| Compound | Symmetry | System | Functional | Remark | net magnetic moment μ [μB per atom] | experiment |
|---|---|---|---|---|---|---|
| Au2CoGeS4 | Pmn2_1, #31 | - | DFT-PBEsol | not the ground state | 0.21 | - |
| PrSeCl | P4/nmm, #129 | - | PBEsol+SOC | - | 0.65 | - |
| VPd4Au3 | Fmmm, #69 | -1% (001) biaxial strain | DFT-PBEsol | - | 0.00 | - |
| Hf3Co8Au | R3m, #160 | - | optB88-vdW | - | 0.49 | - |
| Fe2PdPtTe8 | C2/m, #12 | - | PBEsol+SOC | - | 0.12 | - |
| TiCr2AlC2 | P63/mmc | +3.38% shear strain between [11-20] and [0001] | hybrid DFT (HSE06) | - | 0.73 | - |
| WCo3 | Pm-3n | spins alternating (111) planes | DFT-PBEsol | - | 0.00 | - |
| Mn2InAl | P4/mmm | - | optB86b-vdW | doubtful: the cells may differ in a second way, such as a distortion that only some of them made, so their differences needn't come from the stated change | 1.21 | - |
| NdIrAs | I4_1md, #109 | - | MS-B86bl | - | 1.08 | - |
| KTiTe2 | R3m, #160 | - | DFT-PBEsol | - | 0.24 | - |
| SrV2O4 | Cmcm, #63 | - | DFT (r2SCAN) | - | 0.57 | - |
| Ni10HgAu | C2/m, #12 | - | DFT (r2SCAN) | - | 0.55 | - |
| ScTi2VO6 | R3 | R3 order with 25% unlike pairs | DFT-PBEsol | - | 0.20 | - |
| NbCu2CoAl2 | Pmma, #51 | same cell size and shape as NbRu2CoAl2 | DFT-PBEsol | - | 0.05 | - |
| Hf5Os4Co | P4/mmm, #123 | -3% (001) biaxial strain | DFT-PBEsol | doubtful | 0.10 | - |
| fct CoPt | - | (001) in-plane biaxial strain of -2.25%, no out-of-plane cell relaxation | DFT-PBEsol | - | 1.06 | unstrained CoPt (P4/mmm): net moment 1.2 μB/atom |
| GdSiO | R-3m, #166 | - | AM05+U+SOC | - | 2.32 | - |
| RuCoPtPd | Pmmm, #47 | same cell size and shape as FeCoPtPd | DFT (LDA) | - | 0.42 | - |
| triiron boride | I-42m, #121 | -1.5% (001) biaxial strain | hybrid DFT (HSE06) | - | 1.89 | - |
| MnCo2Pd9 | P4/mmm, #123 | same cell size and shape as MnCo2Ni9 | DFT-PBEsol | - | 0.73 | - |
| Ag2CrGaO4 | C2/m, #12 | - | r2SCAN0 | - | 0.00 | - |
| NiAgF4 | C2/m, #12 | same cell size and shape as PdAgF4 | SCAN+rVV10 | - | 0.17 | - |
| Sc2Ni9Ga | P4/mmm, #123 | +1.2% (001) biaxial strain | hybrid DFT (HSE06) | doubtful: the cell isn't fully relaxed | 0.26 | - |
| MnSn6 | Cmcm, #63 | - | DFT (LDA) | - | 0.43 | - |